DFT results

Nb2Se2STe, freestanding sheet by GGA-PBEsol (remark: doubtful) -> E_vac − EF 5.3 eV
ZnTe by PET-MAD-S 1.6 (machine-learned potential) -> volume 29 Å³/atom; vs measured: volume = 28.22 Å³/atom (diffraction)
InGa2AlAs4 [P-4m2], uniaxial [100] strain of -3.6%, laterally clamped by GGA-PBEsol (remark: without LO-TO splitting) -> top zone-centre optical mode 381 cm-1
TiSiP2O [Cc] by GGA-PBE (remark: doubtful: the gap is so narrow that the bands may be inverted) -> CBM effective mass 0.42 m0
CsLaCl4 [R-3m], at 3 GPa by SevenNet-0 (machine-learned potential) -> volume 31 Å³/atom
HfO2 [P42/nmc], biaxially strained by +1.5% in the (110) plane by PET-OMat-S (machine-learned potential) -> volume 12 Å³/atom; vs measured: unstrained HfO2 (P21/c): volume = 11.53 Å³/atom (diffraction)
HfS2, freestanding sheet, under an in-plane biaxial strain of +2.25% by HSE06 hybrid DFT -> calculated minimum direct band gap 3.037 eV
Ge3N4 [I-43d], (110)-plane biaxial strain: -2.25%, cell clamped out of plane by GGA-PBE -> mean nearest-neighbour distance 1.838 Å, d_min(Ge–first shell) 1.837 Å, distance from Ge to its farthest first-shell neighbor 1.849 Å
PtPdSi2 [Pmc21], +0.75% uniaxial strain along [010] by LAK -> average DOS within approximately ±0.2 eV of the Fermi level 0.236 states/eV per atom
CrNiSe2 [P-3m1] by GGA-PBEsol -> wavenumber of the lowest-lying optical phonon at the Brillouin zone centre (negative if imaginary) 105.6 cm-1
rocksalt HfC by r2SCAN meta-GGA -> bulk modulus B 253 GPa; vs measured: bulk modulus = 243 GPa (rock salt, single crystal, from measured single-crystal elastic constants)
alpha-PbF2 by GGA-PBEsol (remark: without LO-TO splitting) -> top zone-centre optical mode 350 cm-1; vs measured: PbF2 (Fm-3m): highest zone-centre phonon = 257 cm⁻¹ (300 K, Raman scattering)
MnSnCl6 [R3], biaxially strained by +2% in the (0001) plane by HSE06 hybrid DFT -> total magnetic moment per atom 0.6 μB/atom
MnFeCo [P3m1], uniaxial [11-20] strain of +2.4%, laterally clamped by MACE-MPA-0 (machine-learned potential) -> E(ε) − E(0) 4.364 meV per atom, uniaxial stress (tension positive) 5.000 GPa
rock-salt ZrN [Fm-3m], +3% uniaxial strain along [111], other dimensions held by GGA-PBEsol -> average DOS within approximately ±0.2 eV of the Fermi level 0.334 states/eV per atom, mean carrier speed at the Fermi energy 9.902 10⁵ m/s, E(ε) − E(0) 13.89 meV per atom, uniaxial stress (tension positive) 12.38 GPa
NaLiTa2O6 [R32] by GGA-PBE -> orientationally averaged effective hole mass (harmonic average) 2.390 m0
Na2PO8Cl [P3], +3% [0001] uniaxial strain by GGA-PBEsol (remark: doubtful) -> a-axis lattice constant 5.768 Å, avg. transverse strain εT -2.152 %
wurtzite LiF [P63mc] by PET-MAD-S 1.6 (machine-learned potential) -> volume 10 Å³/atom; vs measured: LiF (Fm-3m): volume = 8.17 Å³/atom (diffraction)
C40 CrSi2 [P6222] by PET-OMAD-S (machine-learned potential) -> volume 12 Å³/atom; vs measured: volume = 12.02 Å³/atom (diffraction)
LaYNi2O6 [P4/mmm] by GGA-PBE -> formation energy per atom -2.1 eV/atom
CuHg4P3 [P-6m2], at 1 GPa by PET-OMat-S (machine-learned potential) -> volume 22 Å³/atom
PbZnO2 [P3m1], at 0.5 GPa by GGA-PBE -> a-axis lattice constant 3.456 Å, lattice parameter c 6.402 Å, calculated density 7.638 g/cm^3, mean nearest-neighbour distance 2.114 Å, avg. NN distance at the Pb site (4 neighbors) 2.421 Å
InScN2 [R3m] by HSE06 hybrid DFT -> calculated energy band gap 1.8 eV
orthorhombic RuTe2, +3.6% [100] uniaxial strain by GGA-PBE -> uniaxial stress (tension positive) 4.339 GPa
BN, sheet, +1% biaxial strain in its plane by DFT-LDA -> wavenumber of the lowest-lying optical phonon at the Brillouin zone centre (negative if imaginary) 828.5 cm-1
NbMoSSe3 [P3m1], +2% [1-100] uniaxial strain by PBE+D3(BJ) -> a-axis lattice constant 3.357 Å, lattice parameter c 12.42 Å, calculated density 6.356 g/cm^3, mean nearest-neighbour distance 2.518 Å, d_min(Se–first shell) 2.542 Å, distance from Se to its farthest first-shell neighbor 2.586 Å
Ga7AlAs8 [Cm], biaxially strained by -2% in the (100) plane by GFN1-xTB (tight binding) -> E(ε) − E(0) 6.829 meV per atom, mean in-plane stress (negative in compression) -2.507 GPa
PbSe, sheet, +1.2% biaxial strain in its plane by GGA-PBE -> CBM effective mass 0.13 m0
LaH2F [P6/mmm], -1% [11-20] uniaxial strain by SevenNet-l3i5+D3(BJ) (machine-learned potential) -> volume 16 Å³/atom
YFeO3 [R3c] by SCAN -> calculated minimum direct band gap 2.206 eV; vs measured: YFeO3 (Pnma): band gap = 2.58 eV
ZrHfO4 [P21] by GGA-PBEsol -> calculated density 8.043 g/cm^3, mean nearest-neighbour distance 2.076 Å, a-axis lattice constant 5.106 Å, unit-cell edge length b 5.190 Å, lattice parameter c 5.273 Å, lattice parameter β (conventional cell) 99.59 °
HfZrNi2Si4 [Pm] by PET-OMat-S (machine-learned potential) -> wavenumber of the lowest-lying optical phonon at the Brillouin zone centre (negative if imaginary) 91.08 cm-1